{"formula": "Re1 Rh1", "sg": "Pmma", "xc": "r²SCAN", "mean atomic volume [Å³ per atom]": 14}
{"formula": "Ge2 Mo1 N4", "sg": "P2_1/m", "xc": "r²SCAN", "mean atomic volume [Å³ per atom]": 13}
{"formula": "As2 La1 Pd5 Rb2", "sg": "I4/mmm", "xc": "r²SCAN", "mean atomic volume [Å³ per atom]": 24}
{"formula": "Ba1 Co8 Mn3 P2 Si3", "sg": "P4/mmm", "xc": "r²SCAN", "mean atomic volume [Å³ per atom]": 13}
{"formula": "O7 Ta2 Tl2", "sg": "Imma", "xc": "r²SCAN", "mean atomic volume [Å³ per atom]": 14}
{"formula": "orthorhombic bismuth niobate", "lab value": "volume = 13.83 Å³/atom (diffraction)", "xc": "GGA-PBEsol", "mean atomic volume [Å³ per atom]": 14}
{"formula": "Bi3 C7 Na1", "sg": "P6/m", "xc": "r²SCAN+rVV10", "mean atomic volume [Å³ per atom]": 17}
{"formula": "In2 P2 Sr1", "sg": "P6_3/mmc", "lab value": "volume = 25.86 Å³/atom (90 K, diffraction)", "xc": "r²SCAN+rVV10", "mean atomic volume [Å³ per atom]": 26}
{"formula": "Cu7 Ir1 Pd12 Pt12", "sg": "Pm-3m", "xc": "r²SCAN", "mean atomic volume [Å³ per atom]": 14}
{"formula": "Be1 Ir2 O4", "sg": "Pnma", "xc": "HSE", "mean atomic volume [Å³ per atom]": 10}
{"formula": "Ca2 Ir2 Th1", "sg": "I4/mmm", "xc": "r²SCAN", "mean atomic volume [Å³ per atom]": 26}
{"formula": "ErPd3Ge2", "sg": "C2/m", "xc": "r²SCAN", "mean atomic volume [Å³ per atom]": 17}
{"formula": "Au3 Ge1 Te4", "sg": "I-42m", "xc": "r²SCAN+rVV10", "mean atomic volume [Å³ per atom]": 30}
{"formula": "germanium arsenide", "sg": "C2/c", "xc": "r²SCAN", "mean atomic volume [Å³ per atom]": 26}
{"formula": "KZr10O2N9", "sg": "P-3m1", "case": "no spin", "xc": "r²SCAN", "mean atomic volume [Å³ per atom]": 13}
{"formula": "As1 K1", "sg": "P2_12_12_1", "lab value": "volume = 31.13 Å³/atom (293 K, diffraction)", "xc": "r²SCAN+rVV10", "mean atomic volume [Å³ per atom]": 30}
{"formula": "Nb3Au", "sg": "Pm-3n", "lab value": "volume = 17.66 Å³/atom (diffraction)", "xc": "r²SCAN", "mean atomic volume [Å³ per atom]": 18}
{"formula": "Te5 Tl1 Zr4", "sg": "P-6m2", "xc": "r²SCAN", "mean atomic volume [Å³ per atom]": 27}
{"formula": "Ag2 Al1 Ga2 H1 O6", "sg": "P2_1/m", "xc": "r²SCAN", "mean atomic volume [Å³ per atom]": 11}
{"formula": "Cs1 Sc1 Se1 Te1", "sg": "P6_3mc", "xc": "r²SCAN+rVV10", "mean atomic volume [Å³ per atom]": 32}
{"formula": "La5 O12 V2", "sg": "C2", "xc": "r²SCAN+U", "mean atomic volume [Å³ per atom]": 15}
{"formula": "Al6 Mg9 Na8 P16 Si1", "sg": "P1", "xc": "r²SCAN", "mean atomic volume [Å³ per atom]": 21}
{"formula": "Cu1 Ni2 O12 Sr2 V3", "sg": "C2/c", "xc": "r²SCAN+U", "mean atomic volume [Å³ per atom]": 13}
{"formula": "In1 Pt2 Sm2", "sg": "P4/mbm", "xc": "r²SCAN", "mean atomic volume [Å³ per atom]": 23}
{"formula": "Cu2ZnSiSeS3", "sg": "Cm", "xc": "r²SCAN", "mean atomic volume [Å³ per atom]": 19}
{"formula": "Cu3 Hg1 Na7 P4", "sg": "P1", "xc": "r²SCAN", "mean atomic volume [Å³ per atom]": 21}
{"formula": "chalcopyrite GaAlN2", "xc": "r²SCAN", "mean atomic volume [Å³ per atom]": 11}
{"formula": "Al1 Ge1 Rh1", "sg": "F-43m", "xc": "r²SCAN", "mean atomic volume [Å³ per atom]": 16}
{"formula": "BaZrOs3PtAl3", "sg": "Pmmn", "xc": "r²SCAN", "mean atomic volume [Å³ per atom]": 19}
{"formula": "Cr3 Fe2 O12", "sg": "C2/c", "xc": "r²SCAN+U+rVV10", "mean atomic volume [Å³ per atom]": 15}
{"formula": "WTeSe", "sg": "P63mc", "xc": "r²SCAN", "mean atomic volume [Å³ per atom]": 24}
{"formula": "thallium(I) tungstate", "sg": "P-3m1", "xc": "r²SCAN+rVV10", "mean atomic volume [Å³ per atom]": 19}